{"formula": "antifluorite Mg2Ge (111)", "sg": "Fm-3m", "case": "11.0 Å thick layer", "xc": "rSCAN", "calculated bandgap [eV]": 0.78, "measured": "bulk Mg2Ge (Fm-3m): band gap 0.54 eV (polycrystal)"}
{"formula": "ordered Sn0.5Ge0.5 (11-20)", "sg": "R-3m", "case": "hydrogen-terminated film, 4.3 Å thick", "xc": "DFT-PBEsol", "nucleus-to-nucleus film thickness excluding hydrogen atoms [angstrom]": 2.263, "shortest distance between non-H atoms [angstrom]": 2.442}
{"formula": "MgScB4", "sg": "Pmmm", "case": "neutral B vacancy (V_{B}) (site 1 of 2), supercell size: 24 atoms, reference: pure elements", "xc": "SevenNet-l3i5 (machine-learned potential)", "formation enthalpy [eV]": 2.45}
{"formula": "ordered Ba0.5Sr0.5Zr0.5Ti0.5O3", "sg": "F-43m", "xc": "DFT (LDA)", "elastic Debye temperature θ_D [K]": 599.4}